With MACE-MPA-0 (machine-learned potential), we obtain for Au₂NiO₄Sc (P3̄m1) (remark: not the ground state) an average volume per atom of 13.2 Å³/atom.
Experimentally, SnSe (Fm-3m) has a volume of 27.27 Å³/atom (diffraction). Calculations on tin selenide (F4̄3m) with rev-vdW-DF2 yield an average volume per atom of 38.1 Å³/atom.
With LDA, we obtain for AlBN₂ (P6̄m2) an average volume per atom of 11.3 Å³/atom.
In experiments on unstrained ZrSe3 (P21/m), the volume is 23.89 Å³/atom (diffraction). With r2SCAN+D3(BJ), we obtain for zirconium triselenide (P2₁/m) (+1% strain applied along the [010] axis) an average volume per atom of 24.1 Å³/atom.
Calculations on C₅Si₅SnTa (P3) (-1.5% strain applied along the [112̄0] axis) with PET-OMat-S (machine-learned potential) yield an average volume per atom of 12.3 Å³/atom.
When WS2 (R3m) is measured, the volume is 17.74 Å³/atom (diffraction). With GFN1-xTB (tight binding), we obtain for 3R-WS2 (R3m) (remark: doubtful: it relaxed to a cell whose proportions differ from the given one's by over 8%) an average volume per atom of 16.9 Å³/atom.
With RPBE, we obtain for ClCr₂N (P3m1) (remark: doubtful) an average volume per atom of 13.5 Å³/atom.
With GGA-PBEsol, we obtain for CoFe₁₅ (Pm3̄m) an average volume per atom of 10.9 Å³/atom.
With PET-OMAD-S (machine-learned potential), we obtain for ordered Zr₀.₅Ti₀.₅N (P6̄m2) (under biaxial strain of +1.5% in the (0001) plane) an average volume per atom of 10.8 Å³/atom.
With SevenNet-0 (machine-learned potential), we obtain for CGeSi₂ (P3m1) (remark: doubtful: it relaxed to a cell whose proportions differ from the given one's by over 8%) an average volume per atom of 14.8 Å³/atom.
Calculations on Mn₃Si₂V₃ (Pm) with GGA-PBEsol yield an average volume per atom of 11.4 Å³/atom.
Measurements on unstrained BiSBr (Pnma) find a volume of 26.00 Å³/atom (diffraction). With PET-OMat-S+D3(BJ) (machine-learned potential), we obtain for demicheleite-(Br) (bismuth sulfobromide) (+1.2% strain applied along the [010] axis) an average volume per atom of 26.9 Å³/atom.
Calculations on Sr2RuSnO6 (I4/m) (+0.8% biaxial strain in the (001) plane) with GGA-PBEsol yield an average volume per atom of 12.8 Å³/atom.
Calculations on Al₂AsGa₂N₃ (Cm) (+0.75% strain applied along the [001] axis) with PET-OMAD-S (machine-learned potential) yield an average volume per atom of 13.4 Å³/atom.
Calculations on InGaAl2S6 (Cm) with GGA-PBE yield an average volume per atom of 20.7 Å³/atom.
When unstrained CdGa2Se4 (I-4) is measured, the volume is 25.28 Å³/atom (diffraction). Calculations on defect chalcopyrite cadmium gallium selenide (under biaxial strain of +0.75% in the (110) plane) with r²SCAN yield an average volume per atom of 26.4 Å³/atom.